First-principles data

Task: estimate the PET-MAD-S 1.6 (machine-learned potential) result for ordered In<sub>0.25</sub>Al<sub>0.75</sub>P<sub>0.25</sub>As<sub>0.75</sub> (P3m1).
Answer: energy of formation -0.54 eV per atom

Task: estimate the PET-OMat-S+D3(BJ) (machine-learned potential) result for C14H8S6 (P21/c) (at 3 GPa).
Answer: volume 11.1 Å³ per atom
When C14H8S6 (P21/c) at ambient pressure is measured, the volume is 13.42 Å³/atom (298 K, diffraction).